Simulation summary

[r2SCAN] Ta5CrFe4 (#123): states at the Fermi level per eV per atom of its element (Ta 5d) = 0.49, states at the Fermi level per eV per atom of its element (Cr 3d) = 0.74, states at the Fermi level per eV per atom of its element (Fe 3d) = 0.44
[r2SCAN] Pt5ZnP (P4/mmm): reflectance (450 nm) = 64 %, reflectance (550 nm) = 63 %, reflectance (633 nm) = 61 %, reflectance (650 nm) = 61 %
[r2SCAN] pyrochlore Dy2Ti2O7: bulk modulus = 208 GPa [expt.: bulk modulus 197 GPa (single crystal, resonant ultrasound spectroscopy)]
[r²SCAN shifted to the HSE06 gap] Ca2CuFeO3Se (P4/nmm): refractive index at 589 nm (across c) = 2.51, refractive index at 589 nm (along c) = 2.45